DFT results

Within PET-OMAD-S+D3(BJ) (machine-learned potential), Mo3Se5Te (space group Cm) is found to have a V/N of 19.3 Å^3/atom.

Within rev-vdW-DF2, SnCuO₂ (space group P4mm) is found to have a V/N of 16.0 Å^3/atom.

Within PET-OMat-S (machine-learned potential), Yb₄Se₃S (space group Pm3̄m) is found to have a V/N of 21.9 Å^3/atom.

Within r2SCAN, Nb₂LiNaO₆ (space group R3) is found to have a V/N of 11.4 Å^3/atom.

Pb₄TeS₃ (space group Pm3̄m) was studied in PBE, where its V/N equals 29.9 Å^3/atom.

Al₂In₂N₃As (space group Cm) was studied in PET-MAD-S 1.6+D3(BJ) (machine-learned potential), where its V/N equals 15.2 Å^3/atom.

Within PBE, Ga₂V₅Nb (space group P4̄m2) is found to have a V/N of 14.4 Å^3/atom.

Within PET-MAD-S 1.6 (machine-learned potential), wurtzite AlP (space group P63mc) is found to have a V/N of 20.6 Å^3/atom.

sodium bismuth fluoride (space group R3̄m) was studied in r2SCAN, where its V/N equals 14.8 Å^3/atom.

Within SevenNet-0 (machine-learned potential), AuCoSi₂ (space group Pmn2₁) (remark: doubtful: it relaxed to a cell whose proportions differ from the given one's by over 8%) is found to have a V/N of 14.2 Å^3/atom.

Fe₆As₂P (space group P6̄) was studied in PBE, where its V/N equals 12.1 Å^3/atom.

Within SevenNet-l3i5 (machine-learned potential), ZnMgCl₄ (space group Pc) is found to have a V/N of 31.5 Å^3/atom.

AlZrC₂ (space group P4/mmm) was studied in LDA, where its V/N equals 11.2 Å^3/atom.

Ti₂ZrHfO₈ (space group Pm) was studied in PET-OMAD-S (machine-learned potential), where its V/N equals 18.4 Å^3/atom.

Within PET-OMat-S (machine-learned potential), GaIn₄P₅ (space group R3m) is found to have a V/N of 25.3 Å^3/atom.

Experimentally, CaSO4 (Cmcm) has a volume of 12.63 Å³/atom (diffraction). insoluble anhydrite (calcium sulfate) was studied in LDA, where its V/N equals 12.2 Å^3/atom.

Within PET-OMAD-S+D3(BJ) (machine-learned potential), Ga₂TeSe (space group R3m) is found to have a V/N of 25.3 Å^3/atom.

Within r2SCAN, MgZn (space group Amm2) is found to have a V/N of 18.0 Å^3/atom.

In₄BP₅ (space group Cm) was studied in GFN1-xTB (tight binding), where its V/N equals 23.2 Å^3/atom.

SiSbAsO₇ (space group P6₃) was studied in r2SCAN, where its V/N equals 13.8 Å^3/atom.

Within PBEsol, Al₂Ni₃Ti (space group P3̄m1) is found to have a V/N of 12.2 Å^3/atom.

Measurements on Pb3As2O8 (P21/c) find a volume of 15.04 Å³/atom (diffraction). Pb₃As₂O₈ (space group C2) was studied in SevenNet-0 (machine-learned potential), where its V/N equals 16.7 Å^3/atom.

Within r2SCAN, SrCaTi2O6 (space group I-42m) is found to have a V/N of 11.5 Å^3/atom.

Cu₂AgNi (space group I4̄m2) was studied in PBEsol, where its V/N equals 12.4 Å^3/atom.